[HSE06+D3] ZnBeS2 (R3m): optical permittivity ε_opt = 5.08, lowest optical phonon frequency ω_opt(Γ) = 113 cm-1, maximum phonon frequency ω_max at Γ (with NAC) = 662 cm-1
[HSE06+D3] ordered Hg₀.₅Cd₀.₅Te (R3m): optical permittivity ε_opt = 9.15, lowest optical phonon frequency ω_opt(Γ) = 22 cm-1, maximum phonon frequency ω_max at Γ (with NAC) = 166 cm-1
[r2SCAN meta-GGA] AgTeO3 (P21/m): optical permittivity ε_opt = 5.02, lowest optical phonon frequency ω_opt(Γ) = 16 cm-1, maximum phonon frequency ω_max at Γ (with NAC) = 771 cm-1
[r2SCANh] TiNd₂O₅ (Pnma): optical permittivity ε_opt = 3.97, lowest optical phonon frequency ω_opt(Γ) = 65 cm-1, maximum phonon frequency ω_max at Γ (with NAC) = 885 cm-1
[r2SCAN meta-GGA] AgBC₄N₄ (P4̄3m): optical permittivity ε_opt = 2.44, lowest optical phonon frequency ω_opt(Γ) = 40 cm-1, maximum phonon frequency ω_max at Γ (with NAC) = 2321 cm-1
[HSE06 hybrid DFT] Li₂Si₂O₅ (Ccc2): optical permittivity ε_opt = 2.36, lowest optical phonon frequency ω_opt(Γ) = 135 cm-1, maximum phonon frequency ω_max at Γ (with NAC) = 1271 cm-1
[HSE06 hybrid DFT] WIn₆O₁₂ (R3̄): optical permittivity ε_opt = 4.45, lowest optical phonon frequency ω_opt(Γ) = 87 cm-1, maximum phonon frequency ω_max at Γ (with NAC) = 839 cm-1
[r2SCAN meta-GGA] wurtzite ZnTe (P6₃mc): optical permittivity ε_opt = 7.64 [observed: ZnTe (F-43m): electronic permittivity 7.28]